DFT results

- RaO in P6$_{3}$mc: GAM theoretical energy band gap 1.06 eV
- Al$_{4}$Ir$_{2}$Fe in I4/mmm, fixed FeCo$_{2}$Al$_{4}$ cell: r²SCAN density of states within about 0.2 eV of the Fermi energy 0.213 states/eV per atom, G$_{VRH}$ 148.0 GPa, Young's modulus (Voigt–Reuss–Hill average) 378.0 GPa, C$_{11}$ 441.7 GPa, C$_{12}$ 193.4 GPa, C$_{13}$ 200.9 GPa
- Ge$_{5}$MgSe$_{4}$Te$_{2}$ in Pmm2: r²SCAN atomic volume 24.3 Å3/atom
- tungsten bronze Nb$_{5}$LaK$_{2}$O$_{15}$, (001) biaxial strain, ε = -2.4%: HSE06 CBM effective mass 0.70 mₑ
- C$_{3}$H$_{2}$F$_{6}$O$_{4}$S$_{2}$ in P2$_{1}$, P = 4 GPa: HSE06+D3 theoretical min. direct gap 7.136 eV
- CuIn2PSe2 in I-4m2: HISS theoretical min. direct gap 1.202 eV
- SbOBr in P4/nmm, (001) biaxial strain, ε = +4.5%: r2SCAN+rVV10 atomic volume 20.4 Å3/atom
- r-Al$_{2}$Ti, biaxially strained by +1.5% in the (001) plane, cell otherwise fixed: PBEsol+DMFT maximum dynamically screened moment of a d shell in the paramagnetic state 0.105 Bohr magnetons, highest instantaneous on-site magnetic moment of the d electrons 1.651 Bohr magnetons, quasi-particle mass in units of the bare band mass 1.156
- cubic Na$_{3}$SbSe$_{4}$ in I-43m: PBEsol+D3(BJ) E$_{form}$ -0.72 eV atom⁻¹
- SnCuU in P6$_{3}$/mmc: PBEsol density of states within about 0.2 eV of the Fermi energy 1.341 states/eV per atom, spin polarization near E$_{F}$ 38.97 %, maximum local spin moment 2.048 Bohr magnetons
- Lu2S3 in R-3m, +1% biaxial strain in the (0001) plane: r2SCAN+D3(BJ) atomic volume 25.4 Å3/atom
- Ti3Ru in Fm-3m, at 5 GPa: AM05 magnetization M 0.00 μ_B/atom
- ordered Mg$_{0.25}$Zn$_{0.75}$O in Pm, uniaxial strain ε = +1.5% along [001]: GW (G0W0@PBE) theoretical energy band gap 2.56 eV; vs lab value: Mg0.25Zn0.75O (alloy, P63mc): band gap = 3.83 eV (film, optical absorption)
- Pt2Al in Pnma, +0.5% biaxial strain in the (100) plane: PBEsol density of states within about 0.4 eV of the Fermi energy 0.372 states/eV per atom, strain energy 0.777 meV atom⁻¹, average in-plane stress (tensile positive) 1.802 GPa
- LaCu$_{2}$NaP$_{2}$ in P-3m1: PBEsol+D3(BJ) (remark: doubtful: it includes the strain energy of another functional's geometry) E$_{form}$ -0.70 eV atom⁻¹
- TlNiSe in C2/m: PBEsol atomic volume 21.0 Å3/atom
- NaHgN3O6 in R3: MACE-MPA-0 (machine-learned potential) G$_{VRH}$ 2.97 GPa, Young's modulus (Voigt–Reuss–Hill average) 8.34 GPa, C$_{11}$ 15.66 GPa, C$_{12}$ 13.14 GPa, C$_{13}$ 11.45 GPa, C$_{33}$ 27.06 GPa
- Al$_{3}$Ni$_{2}$Ru$_{4}$Ti$_{2}$Si in I4mm: PBEsol theoretical energy band gap 0.00 eV
- ZnCd5S2Te4 in P3m1: PBEsol C$_{33}$ 82.81 GPa, C$_{44}$ 12.58 GPa, Poisson's ratio from the Hill-averaged bulk and shear moduli 0.354, aggregate compressional wave velocity V$_{P}$ 3.482 km/s, polycrystalline shear wave velocity 1.653 km/s, elastic-constant Debye temperature T$_{D}$ 178.5 K
- Cu$_{7}$Hg in Fm-3m: HSE06 density of states within about 0.2 eV of the Fermi energy 0.231 states/eV per atom
- ordered Si$_{0.5}$Sn$_{0.5}$ in I-4: LMBJ CBM effective mass 0.16 mₑ
- WMg$_{4}$Te$_{3}$O$_{16}$ in C2, (001) biaxial strain, ε = -3%: HSE06 lattice constant a 9.102 Å, unit cell dimension b 10.90 Å, cell parameter along the c axis 6.677 Å, volumetric mass density 6.072 g/cm³, mean nearest-neighbor separation 1.888 Å, minimum distance from Te to its nearest neighbors 1.822 Å
- Nb3Co2NiSi3 in P3m1, +2% uniaxial strain along [0001], other dimensions held: r²SCAN reflectivity at 589 nm 50.38 %, RI at 589 nm 4.949, extinction coefficient κ (λ = 589 nm) 2.123, RI at 193 nm 1.498, extinction coefficient κ (λ = 193 nm) 2.564
- Pd$_{5}$Ru$_{4}$ in I4/mmm: HSE06 (remark: without LO-TO splitting) highest optical phonon frequency at Γ 296 1/cm